Formula; Symmetry; Functional; Remark; Result; measured
FeGaGe2; P-3m1, no. 164; r2SCAN; -; calculated electronic band gap 0.00 eV; -
Cu2TiO3(SeO3); P-1; r²SCAN+rVV10; -; calculated electronic band gap 0.92 eV; -
SrCu2F6; Pmn21; r2SCAN; -; "highest magnetic moment on any atom 0.74 μB; saturation magnetization 0.00 T; energy of the lowest non-ferromagnetic order relative to the ferromagnetic state -40 meV per magnetic atom"; -
Na3Ru3Mo5O24; P1, no. 1; r²SCAN+U; -; energy of the lowest non-ferromagnetic order relative to the ferromagnetic state -132 meV per magnetic atom; -
NiAl2; Fm-3m, no. 225; r2SCAN; -; formation energy from the elements -0.45 eV per atom; -
Li5Mn7O16; R3, no. 146; r²SCAN+U; -; formation energy from the elements -2.07 eV per atom; -
Fe3Al8; C2/c, no. 15; r2SCAN; -; "highest magnetic moment on any atom 1.18 μB; saturation magnetization 0.00 T; unsigned degree of spin polarisation at EF 0.00 %; energy of the lowest non-ferromagnetic order relative to the ferromagnetic state -53 meV per magnetic atom"; -
LiY2O2N; R3m, no. 160; r²SCAN+rVV10; -; net spin moment 0.00 μB/atom; -
Au2Hf2O5; P4/mbm, no. 127; r2SCAN; -; "crystallographic density Dx 11.26 g cm⁻³; signed distance to the hull of all other phases (positive above) 280 meV/atom; cohesive energy 6.03 eV per atom"; -
FeNi6B3; P6_3mc, no. 186; PBEsol; -; "crystallographic density Dx 8.20 g cm⁻³; signed distance to the hull of all other phases (positive above) 50 meV/atom; density of states at the Fermi level 0.61 per eV per atom"; -
FeCoRhSbAs4; P1; r²SCAN+rVV10; -; formation energy from the elements -0.30 eV per atom; -
BaIn2RuO6; P-1, no. 2; r2SCAN; -; V/N 13.4 Å³ per atom; -
SrVO3; P-3m1; r2SCAN; the magnetic order is undecided; net spin moment 0.20 μB/atom; -
Ac2NI3; P-1, no. 2; vdW-DF-cx; -; "crystallographic density Dx 6.90 g cm⁻³; signed distance to the hull of all other phases (positive above) -81 meV/atom"; -
CoSnWO6; P-421m; r²SCAN+U+rVV10; the magnetic order is undecided; net spin moment 0.33 μB/atom; -
V3CS2; R-3m, no. 166; r2SCAN; -; V/N 12.5 Å³ per atom; -
Ca3NbO5; P2_1/c, no. 14; r2SCAN; -; "crystallographic density Dx 4.09 g cm⁻³; cohesive energy 6.07 eV per atom"; -
MnNiAl2; P4/mmm; r2SCAN; -; magnetisation μ_0M computed with the r²SCAN functional 0.65 T; -
Ca2SiO4; Pbam; r2SCAN; -; K0 154 GPa; Ca2SiO4 (P21/c): bulk modulus = 103 GPa (powder)
MnFeIr; Imm2, no. 44; r2SCAN; -; "highest magnetic moment on any atom 3.64 μB; saturation magnetization 0.10 T; unsigned degree of spin polarisation at EF 4 %; energy of the lowest non-ferromagnetic order relative to the ferromagnetic state -273 meV per magnetic atom"; -
SiTeSe; P2_1/c, no. 14; r²SCAN+rVV10; -; "crystallographic density Dx 4.27 g cm⁻³; signed distance to the hull of all other phases (positive above) 22 meV/atom; cohesive energy 3.61 eV per atom"; -
GdInO2; P4/nmm, no. 129; r2SCAN; the magnetic order is undecided; "highest magnetic moment on any atom 6.83 μB; saturation magnetization 0.00 T; unsigned degree of spin polarisation at EF 0.00 %; energy of the lowest non-ferromagnetic order relative to the ferromagnetic state -4 meV per magnetic atom"; -
(331)-oriented LiMn2In surface; F-43m, no. 216; r2SCAN; -; surface energy per unit area 1.22 J m-2; -
GdY3RuI5; P1; r2SCAN; -; "crystallographic density Dx 5.48 g cm⁻³; signed distance to the hull of all other phases (positive above) 27 meV/atom; cohesive energy 4.14 eV per atom"; -